DFT results

crystal & space group & system & experimental value & functional & remark & result \\
\hline
K2Si4O9 & P63/m & - & K2Si4O9 (β): formation enthalpy -4330.4 kJ/mol (298 K) & PBE & - & enthalpy of formation -2.6 eV/atom \\
hexagonal barium manganite & P63mc & - & - & revTPSS & in its own antiferromagnetic order & net spin moment 0.0 μB/atom \\
1T-tin disulfide & - & - & - & revPBE+D3 & the highest polar mode's & zone-center TO phonon frequency 336 cm-1 \\
filled skutterudite CeOs4P12 & - & - & - & HSE06+D3 & in its own antiferromagnetic order & net spin moment 0.0 μB/atom \\
MgCu2 Laves phase & - & - & bulk modulus 88 GPa (single crystal, 300 K, adiabatic, from single-crystal elastic constants) & PBEsol, Reuss's bound at 300 K, on the crystal relaxed again in that & - & bulk elastic modulus 99 GPa \\
FeSi2 & Cmce & - & volume 12.54 Å³/atom (diffraction) & B3LYP & - & volume 12 Å³/atom \\
monoclinic antimony pentoxide & C2/c & - & formation enthalpy -1.439 eV/atom (298 K) & r2SCANh & - & enthalpy of formation -1.4 eV/atom \\
AlB2-type TiB2 & P6/mmm & - & volume 8.59 Å³/atom (diffraction) & vdW-DF2 & - & volume 9 Å³/atom \\
galaxite (manganese aluminate) & - & structure optimized with r2SCAN+U & bulk modulus 200 GPa (single crystal, Brillouin scattering) & RPA & - & bulk elastic modulus 196 GPa \\
hexagonal bismuth tellurochloride & P63mc & - & band gap 0.7 eV (polar hexagonal layered, optical spectroscopy) & HSEsol & - & computed VBM–CBM gap 1.8 eV \\
MnP-type IrSi & Pnma & - & formation enthalpy -128.8 kJ/mol (powder, high-temperature direct synthesis calorimetry) & PBEsol & - & enthalpy of formation -0.7 eV/atom \\
stannite-type copper cadmium tin selenide & - & - & volume 24.26 Å³/atom (diffraction) & PBEsol & - & volume 24 Å³/atom \\
orthorhombic Tm2ZnS4 & Pnma & - & band gap 3.6 eV (olivine type) & r2SCANh & 4f levels left out & computed VBM–CBM gap 3.4 eV \\
zinc-blende mercury selenide & - & - & zone-centre TO phonon 130 cm⁻¹ & PET-MAD, harmonic, on a structure that the potential relaxed and DFT didn't & - & zone-center TO phonon frequency 111 cm-1 \\
theta-CuAl2 & I4/mcm & - & bulk modulus 113.4 GPa (4.2 K, ultrasonic pulse-echo) & revPBE+D3 & - & bulk elastic modulus 118 GPa \\
rock-salt calcium selenide & Fm-3m & - & zone-centre LO phonon 220 cm⁻¹ & revPBE+D3 & - & NAC-corrected ω_max at Γ 271 cm-1; Γ-point LO phonon wavenumber 271 cm-1 \\
CuCrO2 & R-3m & - & highest zone-centre phonon 702.7 cm⁻¹ (3-layer polytype, powder, Raman) & BEEF-vdW & without LO-TO splitting & maximum zone-center phonon frequency (no LO-TO splitting) 639 cm-1 \\
chalcopyrite zinc silicon arsenide & I-42d & - & - & r2SCAN+rVV10 & - & volume 21 Å³/atom \\
ferroelectric LiNbO3 & R3c & - & electronic permittivity 4.5 (single crystal, at 1060 nm, square of refractive index at 1.06 um) & revPBE & - & high-frequency dielectric constant 5.09 \\
GdScS3 & Pnma & - & - & r2SCAN+rVV10 & - & cohesive energy 5.86 eV/atom \\
cubic perovskite potassium nickel trifluoride & - & - & - & r2SCAN+rVV10 & in its own antiferromagnetic order & net spin moment 0.0 μB/atom \\
CdI2-type cobalt(II) bromide & - & - & ordered moment 2.8 μB (for Co, neutron diffraction) & r2SCAN+U+rVV10 & - & Co spin moment 2.67 Bohr magnetons \\
NaCl-type sodium iodide & - & - & static permittivity 7.28 (NaCl type) & r2SCAN+D4 & - & static dielectric constant 7 \\
YbAgGe & P-62m & - & - & SCAN & - & net spin moment 0.0 μB/atom \\
hcp thulium & - & - & ordered moment 7 μB (hexagonal, for Tm, neutron diffraction) & MS2 & 4f moments left out & Tm spin moment 0.00 Bohr magnetons \\
cubic europium monoxide & Fm-3m & - & bulk modulus 97 GPa (halite, 298 K, isothermal, K' fixed at 4) & revPBE+D3 & - & bulk elastic modulus 100 GPa \\
tetragonal CZTSe & I-42m & - & Cu2ZnSnSe4 (I-4): highest zone-centre phonon 236 cm⁻¹ (powder, Raman) & SCAN & without LO-TO splitting & maximum zone-center phonon frequency (no LO-TO splitting) 226 cm-1 \\
tetragonal thallium selenoiodide & P4/mnc & - & volume 37.04 Å³/atom (diffraction) & r2SCAN & - & volume 39 Å³/atom \\
perovskite lanthanum rhodate & - & - & volume 12.43 Å³/atom (294 K, diffraction) & PBE0 & - & volume 12 Å³/atom \\
palladosilicide (palladium silicide) & - & - & a = 6.496 Å (Fe2P type (C22), Pd-rich limit) & r2SCANh & - & unit-cell edge length a 6.439 angstrom; unit-cell edge length c 3.506 angstrom \\
MnB4 & P21/c & - & - & vdW-DF3-opt2 & - & enthalpy of formation -0.3 eV/atom \\
1T-SnSe2 & P-3m1 & - & formation enthalpy -124.7 kJ/mol (298 K) & SCAN & - & enthalpy of formation -0.3 eV/atom \\